DFT-PBEsol gives AlMoNb2 (Ama2) (remark: without LO-TO splitting) a highest-frequency Γ mode without LO–TO splitting of 327 cm^-1.
DFT-PBEsol predicts that SrPb5Te6 (C2/m) (remark: without LO-TO splitting) has a highest-frequency Γ mode without LO–TO splitting of 125 cm^-1.
PET-OMat-S (machine-learned potential) predicts that Cd3MgTe4 (Pmm2) (+1.2% shear strain between [001] and [010]) (remark: without LO-TO splitting) has a highest-frequency Γ mode without LO–TO splitting of 242 cm^-1.
DFT-r2SCAN predicts that CsRbBr2 (P4/mmm) (remark: without LO-TO splitting) has a highest-frequency Γ mode without LO–TO splitting of 96 cm^-1.
DFT-r2SCAN gives wurtzite BeS (P63mc) (at 4.5 GPa) (remark: without LO-TO splitting) a highest-frequency Γ mode without LO–TO splitting of 635 cm^-1.
DFT-r2SCAN gives Mg2SrK2S4 (C2/m) (remark: without LO-TO splitting) a highest-frequency Γ mode without LO–TO splitting of 405 cm^-1.
DFT-PBEsol gives CuSc2Mg2 (I4/mmm) (-0.5% uniaxial strain along [100]) (remark: without LO-TO splitting) a highest-frequency Γ mode without LO–TO splitting of 258 cm^-1.
DFT-PBEsol predicts that MoSnO4 (P213) (+3% biaxial strain in the (001) plane) (remark: without LO-TO splitting) has a highest-frequency Γ mode without LO–TO splitting of 916 cm^-1. As measured, MoSnO4 (P213) has a highest zone-centre phonon of 911 cm⁻¹ (nanostructure, Raman).
SevenNet-0 (machine-learned potential) gives Rh2V (Cmcm) (remark: without LO-TO splitting) a highest-frequency Γ mode without LO–TO splitting of 249 cm^-1.
PET-MAD-S 1.6+D3(BJ) (machine-learned potential) gives Hf2S3Se (Pm) (-2.25% biaxial strain in the (100) plane, other dimensions held) (remark: without LO-TO splitting) a highest-frequency Γ mode without LO–TO splitting of 331 cm^-1.
DFT-PBEsol gives CuAgCa2As2 (P-6m2) (remark: without LO-TO splitting) a highest-frequency Γ mode without LO–TO splitting of 234 cm^-1.
DFT-PBEsol predicts that Zn3Hg2S4Se (I-4m2) (remark: without LO-TO splitting) has a highest-frequency Γ mode without LO–TO splitting of 308 cm^-1.
DFT-PBEsol predicts that Al3InAsSb3 (R3m) (on the lattice of InAl3PSb3) (remark: without LO-TO splitting) has a highest-frequency Γ mode without LO–TO splitting of 362 cm^-1.
DFT-r2SCAN gives SiSe2 (I-42d) (at 6 GPa) (remark: without LO-TO splitting) a highest-frequency Γ mode without LO–TO splitting of 469 cm^-1. In the lab, SiSe2 (bulk chain structure of edge-sharing tetrahedra, Ibam) at ambient pressure shows a highest zone-centre phonon of 515 cm⁻¹ (Raman).
DFT (LDA) gives CdI2-type NiO2 (remark: doubtful: it relaxed to a cell whose proportions differ from the given one's by over 8%; without LO-TO splitting) a highest-frequency Γ mode without LO–TO splitting of 663 cm^-1.
DFT (LDA) predicts that ZrHf3O (Pm-3m) (remark: without LO-TO splitting) has a highest-frequency Γ mode without LO–TO splitting of 481 cm^-1.